First-principles data

Q: What does HSE06 give for orthorhombic Cu2SiSe3 (#44) (at 1 GPa)?
A: The volume is 20.7 A^3/atom.

Q: What does r²SCAN give for Sc2TiNbGe2 (P-4m2) (remark: without LO-TO splitting)?
A: The highest-frequency Γ mode without LO–TO splitting is 309 cm-1.

Task: estimate the PBEsol result for tetragonal B2CS (#122).
Answer: single-crystal elastic constant C13 108.0 GPa, single-crystal elastic constant C33 478.2 GPa, single-crystal elastic constant C44 249.4 GPa, polycrystalline Poisson's ratio ν (Hill average) 0.130, isotropic aggregate VP 12.79 km s⁻¹ and polycrystalline transverse sound velocity 8.341 km s⁻¹

Q: What does rVV10 give for ZrPb2S5Se (P3m1)?
A: The lowest zone-center optical phonon frequency (negative if imaginary) is 16.06 cm-1.

Q: What does PET-OMat-S (machine-learned potential) give for CsLi2P (Pmmn)?
A: The heat of formation is -0.55 eV per atom.

Task: estimate the PET-OMat-S (machine-learned potential) result for rhombohedral Hf2V3Ni (#166).
Answer: lowest zone-center optical phonon frequency (negative if imaginary) 120.3 cm-1

Q: What does HSE06 give for trigonal Zr3C2N (#164)?
A: The volume is 12.6 A^3/atom.

Q: What does r²SCAN give for delafossite AgAlO2 (R-3m) (at 3 GPa)?
A: The volumetric strain is -1.652 %.

Task: estimate the r²SCAN result for hexagonal aluminium (Al) (#191).
Answer: mean density of states in a window of roughly ±0.2 eV centred on EF 0.385 states/eV per atom and mean Fermi speed 15.01 10⁵ m/s

Q: What does vdW-DF-cx give for orthorhombic W2IrPt (#47)?
A: The volume is 15.0 A^3/atom.

Q: What does HSE06 give for orthorhombic CdZn4Se4Te (#44) (at 1 GPa)?
A: The unit-cell parameter a is 4.115 angstrom, the unit cell dimension b is 4.134 angstrom, the length of lattice vector c is 29.31 angstrom, the ρ_calc is 5.446 g/cm³, the average nearest-neighbour interatomic distance is 2.502 angstrom and the d_min(Se–first shell) is 2.470 angstrom.

Task: estimate the LDA result for rhombohedral LaBiSc2O6 (#146).
Answer: hole effective mass mh* harmonically averaged over directions 7.175 m₀

Q: What does r²SCAN give for monoclinic Mg4S2SeTe (#8)?
A: The maximum zone-centre vibrational frequency of the computational cell is 330.6 cm-1.

Task: estimate the AM05+U result for orthorhombic Eu2BiSb2 (#71).
Answer: calculated VBM–CBM gap 0.00 eV

Task: estimate the SevenNet-l3i5 (machine-learned potential) result for cubic TiNbMoRu (#216).
Answer: incompressibility 208 GPa

Q: What does r²SCAN give for tetragonal Pd5AgS (#123)?
A: The phonon contribution to the basal-plane electrical resistivity at room temperature is 21.42 μΩ-cm, the 300 K lattice-scattering resistivity along c is 15.88 μΩ-cm, the electron-phonon coupling strength λ is 0.282 and the mean free path le of conduction electrons at room temperature is 8.355 nm.

Q: What does PBE0 give for rhombohedral RbBrCl2 (#166) (lattice fixed to that of CsBrCl2)?
A: The calculated lowest direct bandgap is 4.785 eV.

Q: What does rev-vdW-DF2 give for SrGaN (P4/nmm) (-2% uniaxial strain along [100])?
A: The mean density of states in a window of roughly ±0.2 eV centred on EF is 0.172 states/eV per atom, the strain-induced change in total energy is 2.201 meV per atom and the σ (uniaxial, tension positive) is -1.885 GPa.

Q: What does PBEsol give for orthorhombic KRb3Cl4F4 (#38) (under +5.4% shear between [001] and [100])?
A: The lowest zone-center optical phonon frequency (negative if imaginary) is 48.07 cm-1.

Task: estimate the LDA result for tetragonal CaSn2Sb (#123) (biaxially strained by -1.5% in the (001) plane).
Answer: lowest zone-center optical phonon frequency (negative if imaginary) 59.41 cm-1

Q: What does PBEsol give for α-strontium metasilicate (biaxially strained by -1.6% in the (100) plane)?
A: The volume is 14.5 A^3/atom.
Experiment gives unstrained SrSiO3 (C2/c) a volume of 14.87 Å³/atom (293 K, diffraction).

Q: What does HSE06 give for trigonal dithallium oxide (Tl2O) (#164)?
A: The calculated VBM–CBM gap is 0.85 eV.

Q: What does r²SCAN give for Cs4Br3I (Cmmm)?
A: The ρ_calc is 3.623 g/cm³, the average nearest-neighbour interatomic distance is 3.677 angstrom, the unit-cell parameter a is 10.52 angstrom, the unit cell dimension b is 14.88 angstrom, the length of lattice vector c is 5.259 angstrom and the mean Cs-site bond distance (CN = 6) is 3.720 angstrom.

Task: estimate the HSE06 result for tetragonal Pt2AgCu5 (#139).
Answer: heat of formation -0.12 eV per atom

Task: estimate the HISS result for monoclinic CdZn3TeSe3 (#6).
Answer: calculated VBM–CBM gap 2.16 eV

Q: What does LDA give for tetragonal LaCu2GaGe (#107)?
A: The mean density of states in a window of roughly ±0.2 eV centred on EF is 0.372 states/eV per atom.

Task: estimate the HSE06 result for hexagonal CsZnSb (#187).
Answer: heat of formation -0.47 eV per atom

Task: estimate the LDA result for cubic LiHfIrSn (#216).
Answer: volume 15.9 A^3/atom

Task: estimate the PBEsol result for monoclinic In2GaAlP3Sb (#8) (biaxially strained by +2% in the (001) plane).
Answer: volume 25.2 A^3/atom

Q: What does r²SCAN give for tetragonal Cs4TlI4Cl (#79) (+0.8% strain applied along the [100] axis)?
A: The strain-induced change in total energy is 0.161 meV per atom and the σ (uniaxial, tension positive) is 0.121 GPa.

Q: What does r2SCAN+D3(BJ) give for tetragonal YMnSi (#129) (lattice fixed to that of LaMnSi) (remark: without LO-TO splitting)?
A: The highest-frequency Γ mode without LO–TO splitting is 328 cm-1.

Q: What does r²SCAN give for TaGeSi (C2/c)?
A: The ρ_calc is 10.12 g/cm³, the average nearest-neighbour interatomic distance is 2.567 angstrom, the unit-cell parameter a is 4.860 angstrom, the unit cell dimension b is 8.750 angstrom, the length of lattice vector c is 4.976 angstrom and the angle β between the conventional lattice vectors a and c is 119.1 degrees.